Computed values

Q: What does MACE-MPA-0 (machine-learned potential) give for ScIn₂AlN₄ (Pmmm, orthorhombic)?
A: The shear modulus (Hill average) is 107.1 GPa, the Young's modulus (Hill average) is 270.9 GPa and the highest zone-centre vibration of the computed cell is 587.5 cm⁻¹.

Task: estimate the PET-OMat-S (machine-learned potential) result for La₂PtAu (Amm2, orthorhombic).
Answer: shear modulus (Hill average) 18.27 GPa, Young's modulus (Hill average) 50.68 GPa, Poisson's ratio (Hill average) 0.387, longitudinal speed of sound in a polycrystal 3.091 km/s, transverse speed of sound in a polycrystal 1.326 km/s and elastic Debye temperature 149.1 K

Task: estimate the PET-OMAD-S (machine-learned potential) result for Pd₁₂ZrGe₂Si₃ (P6̄, hexagonal).
Answer: shear modulus (Hill average) 30.84 GPa, Young's modulus (Hill average) 87.10 GPa, elastic constant C11 234.2 GPa, elastic constant C12 167.4 GPa, elastic constant C13 169.4 GPa and elastic constant C33 156.7 GPa

Q: What does GFN1-xTB (tight binding) give for SiGe₇ (P4̄3m, cubic)?
A: The shear modulus (Hill average) is 34.66 GPa, the Young's modulus (Hill average) is 89.10 GPa, the energy of mixing from Si and Ge in the Fd-3m structure is -18.91 meV/atom, the Poisson's ratio (Hill average) is 0.285, the Vickers hardness (empirical estimate) is 5.234 GPa and the longitudinal speed of sound in a polycrystal is 4.990 km/s.

Q: What does PET-OMat-S (machine-learned potential) give for NiAgIn₃ (P3m1, trigonal)?
A: The shear modulus (Hill average) is 25.86 GPa, the Young's modulus (Hill average) is 68.88 GPa, the elastic constant C11 is 95.15 GPa, the elastic constant C12 is 56.34 GPa, the elastic constant C13 is 45.40 GPa and the elastic constant C33 is 132.1 GPa.

Task: estimate the PET-OMat-S (machine-learned potential) result for Co₃CuAg₂Sn₂ (Pmm2, orthorhombic).
Answer: shear modulus (Hill average) 32.69 GPa, Young's modulus (Hill average) 89.24 GPa, highest zone-centre vibration of the computed cell 210.3 cm⁻¹, Poisson's ratio (Hill average) 0.365, longitudinal speed of sound in a polycrystal 4.035 km/s and transverse speed of sound in a polycrystal 1.861 km/s

Task: estimate the MACE-MPA-0 (machine-learned potential) result for Mg₂TiSiO₆ (R3, rhombohedral).
Answer: shear modulus (Hill average) 101.9 GPa, Young's modulus (Hill average) 258.0 GPa, highest zone-centre vibration of the computed cell 794.5 cm⁻¹, energy of mixing from MgSiO3 and MgTiO3 in the R3c structure 2.433 meV/atom, Poisson's ratio (Hill average) 0.266 and longitudinal speed of sound in a polycrystal 9.148 km/s

Q: What does MACE-MPA-0 (machine-learned potential) give for Cd₂In₃AlO₈ (R3̄m, rhombohedral)?
A: The shear modulus (Hill average) is 49.40 GPa, the Young's modulus (Hill average) is 131.8 GPa, the elastic constant C11 is 215.0 GPa, the elastic constant C12 is 106.2 GPa, the elastic constant C13 is 84.02 GPa and the elastic constant C33 is 217.4 GPa.

Q: What does DFT-PBE give for Ca₃GeS (Pm3̄m, cubic) (remark: doubtful: differences from other cells or methods may come from unequal k-meshes, smearings or other settings)?
A: The shear modulus (Hill average) is 26.86 GPa, the Young's modulus (Hill average) is 65.29 GPa, the elastic constant C11 is 103.0 GPa, the elastic constant C12 is 5.80 GPa, the elastic constant C44 is 17.65 GPa and the Poisson's ratio (Hill average) is 0.215.

Task: estimate the DFT-PBE result for NaSbSSe (R3m, rhombohedral).
Answer: shear modulus (Hill average) 23.08 GPa, Young's modulus (Hill average) 57.93 GPa, elastic constant C11 81.71 GPa, elastic constant C12 24.69 GPa and elastic constant C13 22.89 GPa

Task: estimate the MACE-MPA-0 (machine-learned potential) result for WCu₅ (P6₃22, hexagonal).
Answer: shear modulus (Hill average) 50.93 GPa, Young's modulus (Hill average) 139.9 GPa, elastic constant C11 275.7 GPa, elastic constant C12 178.7 GPa, elastic constant C13 119.2 GPa and elastic constant C33 273.6 GPa

Task: estimate the PET-OMat-S+D3(BJ) (machine-learned potential) result for CaYScTe₂Se₂ (P2/m, monoclinic).
Answer: shear modulus (Hill average) 27.53 GPa, Young's modulus (Hill average) 67.85 GPa, highest zone-centre vibration of the computed cell 253.7 cm⁻¹, energy of mixing from CaY2Te2Se2 and CaSc2Te2Se2 in the P2/m structure 4.575 meV/atom, Poisson's ratio (Hill average) 0.232 and longitudinal speed of sound in a polycrystal 4.023 km/s

Task: estimate the PET-MAD-S 1.6+D3(BJ) (machine-learned potential) result for Cd2MgZnTe4 (I-4).
Answer: shear modulus (Hill average) 15.41 GPa, Young's modulus (Hill average) 41.15 GPa, highest zone-centre vibration of the computed cell 266.1 cm⁻¹, energy of mixing from CdZnTe2 and CdMgTe2 in the I-42d structure 1.700 meV/atom, Poisson's ratio (Hill average) 0.335 and longitudinal speed of sound in a polycrystal 3.428 km/s

Task: estimate the CHGNet 0.3.0 (machine-learned potential) result for Hf3WO8 (P1).
Answer: shear modulus (Hill average) 52.65 GPa, Young's modulus (Hill average) 143.6 GPa, highest zone-centre vibration of the computed cell 734.7 cm⁻¹, Poisson's ratio (Hill average) 0.363, longitudinal speed of sound in a polycrystal 4.984 km/s and transverse speed of sound in a polycrystal 2.309 km/s

Q: What does MACE-MPA-0 (machine-learned potential) give for TiMoN (I4₁md, tetragonal)?
A: The shear modulus (Hill average) is 92.94 GPa, the Young's modulus (Hill average) is 246.3 GPa, the elastic constant C11 is 483.5 GPa, the elastic constant C12 is 164.0 GPa, the elastic constant C13 is 189.4 GPa and the elastic constant C33 is 223.6 GPa.

Q: What does MACE-MPA-0 (machine-learned potential) give for Cs₄Si₂As₃P (Cm, monoclinic)?
A: The shear modulus (Hill average) is 8.40 GPa, the Young's modulus (Hill average) is 22.47 GPa, the highest zone-centre vibration of the computed cell is 406.4 cm⁻¹, the energy of mixing from Cs2SiP2 and Cs2SiAs2 in the Ibam structure is 0.835 meV/atom, the Poisson's ratio (Hill average) is 0.337 and the longitudinal speed of sound in a polycrystal is 2.925 km/s.

Task: estimate the PET-MAD-S 1.6 (machine-learned potential) result for ZrSc5VTe2 (Amm2).
Answer: shear modulus (Hill average) 35.78 GPa, Young's modulus (Hill average) 90.41 GPa, highest zone-centre vibration of the computed cell 285.3 cm⁻¹, energy of mixing from Zr6VTe2 and Sc6VTe2 in the P-62m structure -18.32 meV/atom, Poisson's ratio (Hill average) 0.263 and longitudinal speed of sound in a polycrystal 4.674 km/s

Task: estimate the r2SCAN+rVV10 result for Al₅BN₆ (P6̄2m, hexagonal).
Answer: shear modulus (Hill average) 51.86 GPa and Young's modulus (Hill average) 134.1 GPa

Task: estimate the PET-OMAD-S (machine-learned potential) result for CdZn5Te3Se3 (Cm).
Answer: shear modulus (Hill average) 22.95 GPa, Young's modulus (Hill average) 60.16 GPa, highest zone-centre vibration of the computed cell 216.9 cm⁻¹, Poisson's ratio (Hill average) 0.311, longitudinal speed of sound in a polycrystal 3.857 km/s and transverse speed of sound in a polycrystal 2.021 km/s

Q: What does MACE-MPA-0 (machine-learned potential) give for ZrGe₂Si₃N₈ (Pm, monoclinic)?
A: The shear modulus (Hill average) is 40.21 GPa, the Young's modulus (Hill average) is 111.7 GPa, the highest zone-centre vibration of the computed cell is 873.9 cm⁻¹, the energy of mixing from Ge3Si3N8 and Zr3Si3N8 in the Pm structure is 38.60 meV/atom, the Poisson's ratio (Hill average) is 0.389 and the longitudinal speed of sound in a polycrystal is 7.288 km/s.

Task: estimate the MACE-MPA-0 (machine-learned potential) result for thorite (ThSiO₄).
Answer: shear modulus (Hill average) 61.00 GPa, Young's modulus (Hill average) 162.0 GPa, elastic constant C11 272.3 GPa, elastic constant C12 41.38 GPa, elastic constant C13 113.1 GPa and elastic constant C33 386.1 GPa

Task: estimate the PET-OMat-S (machine-learned potential) result for CaWO4 (I41/a).
Answer: shear modulus (Hill average) 17.96 GPa, Young's modulus (Hill average) 49.80 GPa, elastic constant C11 126.6 GPa, elastic constant C12 65.19 GPa, elastic constant C13 42.02 GPa and elastic constant C33 113.8 GPa
In experiments on it, the shear modulus is 37 GPa, the Young's modulus is 96 GPa, the C11 is 143 GPa (single crystal, 293 K), the C12 is 63.5 GPa (300 K, ultrasound velocities), the C13 is 39.2 GPa (tetragonal, single crystal, 298 K) and the C33 is 128 GPa (single crystal, 293 K).

Task: estimate the MACE-MPA-0 (machine-learned potential) result for Cr₂TaNbO₈ (C222, orthorhombic).
Answer: shear modulus (Hill average) 63.19 GPa, Young's modulus (Hill average) 169.0 GPa, highest zone-centre vibration of the computed cell 823.6 cm⁻¹, energy of mixing from CrNbO4 and CrTaO4 in the I-4m2 structure 0.262 meV/atom, Poisson's ratio (Hill average) 0.337 and longitudinal speed of sound in a polycrystal 6.780 km/s
When Cr2TaNbO8 (alloy, P42/mnm) is measured, the shear modulus is 119 GPa (impulse excitation) and the Young's modulus is 291 GPa (impulse excitation).

Q: What does EAM (force field) give for Fe₃Pt₆Ni₂Ag (C2/m, monoclinic)?
A: The shear modulus (Hill average) is 60.04 GPa, the Young's modulus (Hill average) is 165.0 GPa, the highest zone-centre vibration of the computed cell is 241.3 cm⁻¹, the energy of mixing from FePt2Ni and FePt2Ag in the P4/mmm structure is 13.98 meV/atom, the Poisson's ratio (Hill average) is 0.374 and the longitudinal speed of sound in a polycrystal is 4.272 km/s.